- CuAu-ordered GaAlAs2: the study of doping limits (r2SCAN, against HSE06's band edges) n-type doping limit (E_CBM − E_F) -0.28 eV, p-type pinning level E_pin − E_VBM -0.49 eV
- Ca2BiCrO6 (No. 14): r2SCAN+U largest site-resolved magnetic moment 2.42 μB, μ_0M_s 0.00 T, ferromagnetic stabilization energy relative to the lowest competing magnetic order -1 meV per magnetic atom
- Ti5Co6Cu (Immm): r2SCAN calculated density 7.11 g/cm3, signed distance to the hull of all other phases (positive above) 25 meV atom⁻¹, crystal binding energy relative to isolated atoms 4.95 eV/atom, N(E_F) 0.40 per eV per atom
- Ca4MgFe8O17 (P1): r2SCAN+U+rVV10 enthalpy of formation -2.2 eV/atom
- Y4Te2Se (No. 166): r2SCAN (remark: the magnetic order is undecided) net spin moment 0.0 μB/atom
- δ-Ni2Al3 (No. 164), (02-21) face, spin-restricted: r2SCAN vacuum work function 4.2 eV
- double perovskite Sr2MgUO6, (111) face: r2SCAN surface energy γ 1.1 J/m²
- scheelite SrWO4 (I41/a): r2SCAN enthalpy of formation -2.9 eV/atom; vs lab value: formation enthalpy -1639 kJ/mol, or -2.832 eV/atom (298 K, Barin's thermochemical tables)